DFT results

PBEsol gives K4PdPtS4 (space group Cm) a bulk modulus of 37 GPa.

r2SCAN predicts that Lu2BiPO8 (space group C2) has a mean electron mass of 0.78 m_e.

M08-SO gives Ga2B4As3Sb3 (space group P3m1) (-1% biaxial strain in the (0001) plane) a calculated smallest direct gap of 3.288 eV.

r2SCAN+D3(BJ)-ATM gives Mg2ScWO6 (space group R3) an energy of formation of -2.90 eV/atom.

PET-MAD-S 1.6 (machine-learned potential) gives Mg3AgZn2 (space group P4/mmm) a shear modulus (Hill average) of 28.89 GPa, a Young's modulus (Hill average) of 74.36 GPa, an elastic constant C11 of 72.96 GPa, an elastic constant C12 of 51.14 GPa, an elastic constant C13 of 51.29 GPa and an elastic constant C33 of 70.63 GPa.

RPA@r2SCAN predicts that TaNbPd2 (space group P4/mmm) has an energy of formation of -0.34 eV/atom.

r2SCAN gives RbLi2BiBr3Cl3 (space group P1) (-0.5% biaxial strain in the (100) plane) a longest distance from Rb to its first shell of neighbours of 3.570 Å and a strain normal to the (100) plane of 0.383 %.

WC gives Ba2ReH7 (space group Cm) an energy of formation of -0.45 eV/atom.

PBEsol predicts that NbSe4 (space group P4/mcc) has a volume of 22.0 Å³/atom.

PBEsol gives Mg2GaPN4 (space group Pmn21) (-0.8% equibiaxial strain in (001)) a static permittivity of 9.0.

r2SCAN gives Ca2MgTe3 (space group P-3m1) a lowest optical phonon at the zone centre (negative if imaginary) of 64.84 cm⁻¹, a mean electronic relative permittivity of 6.352, a long-wavelength refractive index (mean over directions) of 2.520 and a birefringence (extraordinary less ordinary index) of 0.006.

HSE06 gives In4GaP4Sb (space group Imm2) (at p = 4.5 GPa) a calculated band gap of 1.09 eV.

PET-OMat-S+D3(BJ) (machine-learned potential) gives InGa3Te2Se2 (space group R3m) (-1% biaxial strain in the (0001) plane) a lowest optical phonon at the zone centre (negative if imaginary) of 19.07 cm⁻¹.

PBEsol+DMFT gives ZrV2N (space group P4/nmm) a largest lasting moment of a d shell in the paramagnet of 0.411 μB, a largest instantaneous moment of a d shell of 1.931 μB and a mass enhancement of the quasiparticles of 1.350.

SevenNet-l3i5 (machine-learned potential) predicts that rutile SnO2 (space group P42/mnm) (-1% equibiaxial strain in (100)) has a volume of 12.5 Å³/atom. In the lab, unstrained SnO2 (P42/mnm) shows a volume of 11.91 Å³/atom (diffraction).

GW (G₀W₀@HSE06) gives BSi2As (space group I-42d) (+1.5% biaxial strain in the (001) plane) a calculated band gap of 0.75 eV.